First-principles data

HgZnMgTe3 (Imm2, No. 44), under biaxial strain of -2% in the (001) plane | SevenNet-l3i5+D3(BJ) (machine-learned potential) | mean atomic volume 31.7 Å^3/atom
24R-zinc(II) sulfide, ε_[0001] = +1%, uniaxial | Stillinger-Weber (force field) | mean atomic volume 19.8 Å^3/atom [measured: unstrained ZnS (4-layer polytype, P63mc): volume 19.81 Å³/atom (diffraction)]
InCu (R-3m, No. 166) | r2SCAN | mean atomic volume 17.8 Å^3/atom
ordered Ga0.75Al0.25P0.75As0.25 (Cm, No. 8), under biaxial strain of -1.5% in the (010) plane | PBEsol | mean atomic volume 20.4 Å^3/atom
zinc blende Si0.5Ge0.5 | PBE | mean atomic volume 21.9 Å^3/atom
Ti6ZrN7 (C2/m, No. 12) | r2SCAN | mean atomic volume 9.9 Å^3/atom
InAgBr2 (P-3m1, No. 164), under biaxial strain of +4.5% in the (0001) plane | MACE-MPA-0 (machine-learned potential) | mean atomic volume 31.7 Å^3/atom
BiAgO2 (P4mm, No. 99), at a pressure of 3 GPa | PBE+D3(BJ) | mean atomic volume 14.5 Å^3/atom
InCuCs2I6 (Fm-3m, No. 225) | PET-MAD-S 1.6 (machine-learned potential) | mean atomic volume 39.5 Å^3/atom
Si2VMo2N5 (R3m, No. 160), ε_[0001] = -0.75%, uniaxial | PET-OMAD-S (machine-learned potential) | mean atomic volume 8.7 Å^3/atom
NiCo2HfSi4 (Pm, No. 6) | PBEsol | mean atomic volume 12.8 Å^3/atom
Ge2Sn (I-4m2) | vdW-DF-cx | mean atomic volume 27.6 Å^3/atom
GeBi2Sb2Se7 (P3m1, No. 156) | rVV10 | mean atomic volume 28.2 Å^3/atom
In4NAs3 (R3m, No. 160), under biaxial strain of -2.4% in the (10-10) plane | LDA | mean atomic volume 23.5 Å^3/atom
fluorite-type PtAl2 (Fm-3m) | PET-OMAD-S (machine-learned potential) | mean atomic volume 17.1 Å^3/atom [measured: volume 17.20 Å³/atom (diffraction)]
Co3TbAs (P4/nmm, No. 129) | PBE | mean atomic volume 15.2 Å^3/atom
Cu3NiIr2Co2 (P1, No. 1) | PBE | mean atomic volume 12.4 Å^3/atom
ordered Ge0.5Sn0.5S0.5Te0.5 (P4/mmm, No. 123), at a pressure of 3 GPa | PBE | mean atomic volume 25.1 Å^3/atom
SnBa3I8 (P3m1, No. 156) | optB88-vdW | mean atomic volume 47.9 Å^3/atom
SnSi2 (I4/mmm, No. 139) | PBE | mean atomic volume 19.8 Å^3/atom
Y3Na3Se5S (Cm, No. 8), at a pressure of 1 GPa | r2SCAN | mean atomic volume 24.5 Å^3/atom
PtLiF6 (R-3, No. 148), under biaxial strain of +0.75% in the (0001) plane | rSCAN | mean atomic volume 11.7 Å^3/atom
ordered SnS0.25Se0.5Te0.25 (Pmm2, No. 25), under biaxial strain of +1% in the (001) plane | LDA | mean atomic volume 27.2 Å^3/atom
β-trisilicon tetranitride, under biaxial strain of +1.5% in the (11-20) plane | GFN1-xTB (tight binding) | mean atomic volume 11.5 Å^3/atom [measured: unstrained Si3N4 (P63/m): volume 10.40 Å³/atom (295 K, diffraction)]